Computed values

Within B3LYP, Si5Ge3 [No. 215] (-3% biaxial strain in the (110) plane) is found to have a calculated bandgap energy of 1.1 eV.

Within r²SCAN, CdHgTe2 [No. 8] (Cm order with 39% unlike pairs) is found to have a calculated bandgap energy of 0.3 eV.

Within GW (G0W0@PBE), 6H-silicon carbide is found to have a calculated bandgap energy of 2.9 eV. When SiC (P63mc) is measured, the band gap is 3.03 eV (6H).

Within HSE, cubic perovskite BTO is found to have a calculated bandgap energy of 3.0 eV. In the lab, it shows a band gap of 3.41 eV (thermal gap from high-temperature equilibrium conductivity (above 600 C), conductivity minimum vs PO2).

Within HSE06@PBE, InAlPAs [No. 156] (+3% uniaxial strain along [11-20]) is found to have a calculated bandgap energy of 1.2 eV.

Ba2TiSnO6 [No. 123] was studied in r²SCAN+rVV10, where its calculated bandgap energy equals 3.0 eV.

CoAs [P63/mmc] was studied in GGA-PBE, where its calculated bandgap energy equals 0.0 eV. In the lab, CoAs (Pnma) shows a band gap of 0 eV (metallic, no gap).

Within GGA-PBE, CrGa4 [No. 12] is found to have a calculated bandgap energy of 0.0 eV.

Within AM05, PbAl2TiO6 [I-42m] (at 5 GPa) is found to have a calculated bandgap energy of 0.9 eV.

RbPb2AsBr2 [No. 187] was studied in HSE03, where its calculated bandgap energy equals 0.4 eV.

AsGa2Al3N6 [No. 8] (on the lattice of InGa2Al3N6) was studied in GGA-PBEsol (remark: doubtful: a control may not isolate what it is meant to, or may not be quite as described), where its calculated bandgap energy equals 1.9 eV.

Within PBE0@PBE, GaAl3O6 [No. 148] (-1.5% uniaxial strain along [0001]) is found to have a calculated bandgap energy of 7.4 eV. When GaAl3O6 (alloy, R-3c) is measured, the band gap is 7.88 eV (film, XPS energy-loss onset).

rhombohedral cesium lead fluoride was studied in LAK, where its calculated bandgap energy equals 4.2 eV.

GeBiSbS4 [No. 160] (-1% biaxial strain in the (0001) plane) was studied in DFT-LDA, where its calculated bandgap energy equals 0.1 eV.

Within GGA-PBE, NiSi2 [Fm-3m] (at 1.5 GPa) is found to have a calculated bandgap energy of 0.0 eV.

Within GW (G0W0@LDA), KLiH2S2 [P-4m2] (at 8 GPa) is found to have a calculated bandgap energy of 4.1 eV.

rock-salt niobium monocarbide (on the lattice of NbN) was studied in WC, where its calculated bandgap energy equals 0.0 eV. Measurements on unstrained NbC (NaCl type, Fm-3m) find a band gap of 0 eV (a metal, no gap).

Within r²SCAN+D3(BJ), CdHgZn2S4 [No. 156] is found to have a calculated bandgap energy of 1.1 eV.

Within GW (G0W0@PBE), rock-salt silver chloride [No. 225] is found to have a calculated bandgap energy of 2.1 eV. Measurements on it find a band gap of 3.2 eV (indirect).

InGa3N2As2 [No. 6] (+2.25% biaxial strain in the (001) plane) was studied in GGA-PBEsol, where its calculated bandgap energy equals 0.0 eV.

Within DFT-LDA, paraelectric lithium niobate is found to have a calculated bandgap energy of 2.6 eV. Measurements on LiNbO3 (trigonal, R3c) find a band gap of 4.2 eV (single crystal).

MgSn2TeO6 [No. 225] was studied in HSEsol, where its calculated bandgap energy equals 3.2 eV.

RuCo2PtAl4 [Cmmm] (-1.5% biaxial strain in the (001) plane) was studied in DFT-LDA, where its calculated bandgap energy equals 0.0 eV.

Within HSE06@PBE, MgPb2TeO6 [No. 123] (P4/mmm order with 33% unlike pairs) is found to have a calculated bandgap energy of 1.2 eV.

Within GGA-PBE, NiPt [No. 156] is found to have a calculated bandgap energy of 0.0 eV. Experiment gives Pt0.5Ni0.5 (alloy, disordered fcc, Fm-3m) a band gap of 0 eV (a metal, no gap).

Within HSE06@PBE, Sn2SbS2Cl3 [Cmc21] is found to have a calculated bandgap energy of 1.4 eV.

Within PBEsol0, germanium disulfide [No. 72] (on the lattice of SiS2) is found to have a calculated bandgap energy of 3.4 eV. When unstrained GeS2 (phase not stated) is measured, the band gap is 3.4 eV.

Ba3SrO2I4 [Cm] (-3.6% uniaxial strain along [010]) was studied in HSE06@PBE, where its calculated bandgap energy equals 4.5 eV.

Within GGA-PBEsol, NaLaZn2Cd2P4 [No. 6] (+1% uniaxial strain along [010]) is found to have a calculated bandgap energy of 0.7 eV.

Al3InSb4 [P-43m] was studied in r²SCAN+D3(BJ), where its calculated bandgap energy equals 1.2 eV.

Within GGA-PBEsol, In2B2SbP3 [No. 42] is found to have a calculated bandgap energy of 0.0 eV.

Within GGA-PBEsol, alumotantite (aluminum tantalate) (+1% biaxial strain in the (010) plane, other dimensions held) is found to have a calculated bandgap energy of 3.3 eV.